Calculations on a neutral Ag-on-Ge antisite in Ag2SnGeTe4 in Fmm2 (32-atom cell, from the pure elements) with PET-MAD-S 1.6 (machine-learned potential) yield an energy of formation of 0.24 eV.
With r2SCAN+SOC, we obtain for Al on the Ge site (site 2 of 2) in Y2Ge in No. 157 (1 out of 9) an electronic density of states near the Fermi level (within about 0.4 eV) of 1.106 states/eV per atom.
Calculations on Ti on the vanadium site (next to 1 Al, 7 Cr and 6 V) in V6Cr5Al in No. 12 (1 out of 12) with HSE (remark: doubtful: the cells may differ in a second way, such as a distortion that only some of them made, so their differences needn't come from the stated change) yield an electronic density of states near the Fermi level (within about 0.4 eV) of 0.537 states/eV per atom.
Calculations on AgZnGa in P3m1 with r²SCAN yield a lattice parameter along the a axis of 2.941 angstrom, a unit-cell edge length c of 6.509 angstrom, a crystal density of 8.274 g/cm³, a mean nearest-neighbor separation of 2.719 angstrom and a shortest interatomic contact of 2.707 angstrom.
Calculations on a Ti2CoZn(110) slab in No. 123 (4.2 Å thick) with PET-OMat-S (machine-learned potential) yield a surface energy γ of 1.57 J/m^2.
With M06-SX, we obtain for Cd3Se2S in No. 22 a theoretical bandgap of 1.71 eV.
With GGA-PBEsol, we obtain for Pd2MgAl in No. 123 a theoretical bandgap of 0.00 eV.
With SevenNet-0+D3(BJ) (machine-learned potential), we obtain for LiNbO3-type MgTiO3 in R3c a bulk modulus B of 163 GPa. As measured, MgTiO3 (R-3) has a bulk modulus of 161 GPa (single crystal, high-pressure single-crystal X-ray diffraction).
Calculations on MoSi2-type Au2Al in No. 139 with r2SCAN+rVV10 yield an electronic density of states near the Fermi level (within about 0.4 eV) of 0.221 states/eV per atom.
Calculations on Cl substituting for S (site 4 of 4) in W3MoS4Se2Te2 in P3m1 (1 in 16) with r2SCAN+D3(BJ)-ATM (remark: doubtful: it includes the strain energy of another functional's geometry) yield a substitution energy E_sub of 1.44 eV.
Calculations on Zr on the Ta site in TiTaSn4 in No. 140 (1 out of 4) with PET-OMAD-S (machine-learned potential) yield a substitution energy E_sub of -0.58 eV.
Calculations on TiNb2Ru3 in No. 164 with SevenNet-0 (machine-learned potential) yield a formation energy per atom of -0.39 eV per atom.